| Crystal | Symmetry | System | Theory | Result | observed |
|---|---|---|---|---|---|
| ordered Zr$_{0.5}$Ti$_{0.5}$Te$_2$ | - | free-standing 2D crystal, +1.5% equibiaxial in-plane strain | PBEsol | work function 4.93 eV | - |
| LiNbO2 | P63/mmc | at 1.5 GPa | PBE+SOC | V/N 9.6 Å³ per atom | LiNbO2 (P63/mmc) at ambient pressure: volume = 9.66 Å³/atom (diffraction) |
| SiGe | Pmma | -1% biaxial strain in the (100) plane | GFN1-xTB (tight binding) | frequency of the lowest Γ-point optical mode (negative values denote imaginary frequencies) 77.63 cm⁻¹ | - |
| double perovskite barium yttrium tantalate | No. 225 | - | LDA | V/N 14.5 Å³ per atom | - |
| RbTaO3 | Pm-3m | - | PBE | calculated min. direct gap 2.495 eV | - |
| lanthanum oxyselenide | No. 164 | under uniaxial strain of +2% in the [0001] direction | PBE | directionally averaged hole effective mass (harmonic mean) 0.916 m₀ | - |
| GeSi$_{13}$ | No. 8 | -1.5% equibiaxial strain in (001) | Tersoff (force field) | E(ε) − E(0) 4.842 meV per atom; mean biaxial stress (tension positive) -2.593 GPa | - |
| gallium(II) telluride | - | free-standing 2D crystal, +2.4% equibiaxial in-plane strain | HSE06@PBE | electron affinity (EA) 3.58 eV | - |